DFT results

HSE06@PBE gives a 2D slab of PbPTe₃ in R3̄ (layer count 2) an electron affinity (EA) of 3.9 eV. r²SCAN gives a neutral Pd vacancy in LaPd2Ge2 in I4/mmm (25-atom cell) a mean outward relaxation of the nearest neighbours around the defect of -0.049 angstrom and a maximum host-atom displacement of 0.068 angstrom. r²SCAN predicts that a neutral In vacancy in Y₂Tl₅In in I4/mmm (pure-element reservoirs, 32-atom supercell) has an E_form of 0.7 eV. r²SCAN gives As on the P site (8-fold site) in monoclinic WP₂ (substitution level 1/24) a mean density of states in a window of roughly ±0.4 eV centred on EF of 0.296 states/eV per atom. LDA gives Sc₆B₂TlSn in Fm3̄m a volume per atom of 19 Å³/atom. HSE06 predicts that the (110) surface of chalcopyrite ZnSnAs2 in I-42d (6.2 Å film) has an electron affinity (EA) of 4.7 eV. GGA-PBEsol predicts that Ba₂N in R3̄m has a volume per atom of 34 Å³/atom. Measurements on Ba2N (R-3m) find a volume of 35.03 Å³/atom (293 K, diffraction). r²SCAN predicts that KMgBi in P4/nmm has a cell length a of 4.897 angstrom and a c of 8.389 angstrom. Measurements on KMgBi (P4/nmm) find a = 4.881, c = 8.382 Å.